Calculated properties

Calculations on Ti<sub>2</sub>O<sub>3</sub>F<sub>2</sub> (Cm, monoclinic) with vdW-DF3-opt2 yield a volume of 13.1 Å³/atom.
Calculations on the titanium oxide TiO<sub>2</sub> (P2/m, monoclinic) with DFT (r2SCAN) yield a volume of 10.8 Å³/atom. When TiO2 (P42/mnm) is measured, the volume is 10.41 Å³/atom (diffraction).
Calculations on intermetallic ScNi (Pm-3m, cubic) with DFT (PBE) yield a volume of 15.9 Å³/atom. When ScNi (Pm-3m) is measured, the volume is 15.94 Å³/atom (diffraction).
Calculations on MnSiP (Cmce, orthorhombic) with DFT (r2SCAN) yield a volume of 12.2 Å³/atom.
With r2SCAN+D4, we obtain for Li3H(OH)2 (P21/m) a volume of 9.6 Å³/atom.
Calculations on the cesium niobium tin iodide Cs<sub>2</sub>Nb<sub>3</sub>Sn<sub>5</sub>I (P-6m2, hexagonal) with DFT (PBEsol) yield a volume of 35.6 Å³/atom.
With DFT (r2SCAN), we obtain for the magnesium copper aluminum silicide Mg<sub>3</sub>CuAl<sub>3</sub>Si<sub>2</sub> (P-62m, hexagonal) a volume of 16.8 Å³/atom.
With DFT (PBEsol), we obtain for Hg<sub>3</sub>BO<sub>3</sub> (R-3, rhombohedral) a volume of 17.1 Å³/atom.